1. NbVNi6 (C2/m), +2% uniaxial strain along [001]: MACE-MPA-0 (machine-learned potential) volume 12 Å³/atom
2. hafnium zirconium nitride (Hf3Zr2N5) (R-3m, no. 166), ε_biax = +2% in the (0001) plane, all other strains zero: PBE mean distance to the nearest neighbour 2.300 Å, shortest distance from N to its first shell of neighbours 2.284 Å, longest distance from N to its first shell of neighbours 2.354 Å
3. nickel oxide (Ni3O4) (Fd-3m, no. 227): PBE (remark: doubtful: the average over energy may be far from the value at the Fermi level itself, and can even change the other way) density of states within about 0.4 eV of the Fermi level 0.625 states/eV per atom
4. lead sulfide (PbS) (P6_3mc, no. 186): r2SCAN+rVV10 (remark: without LO-TO splitting) highest zone-center phonon 248 cm-1 [measured: PbS (Fm-3m): highest zone-centre phonon = 65 cm⁻¹ (at 300 K)]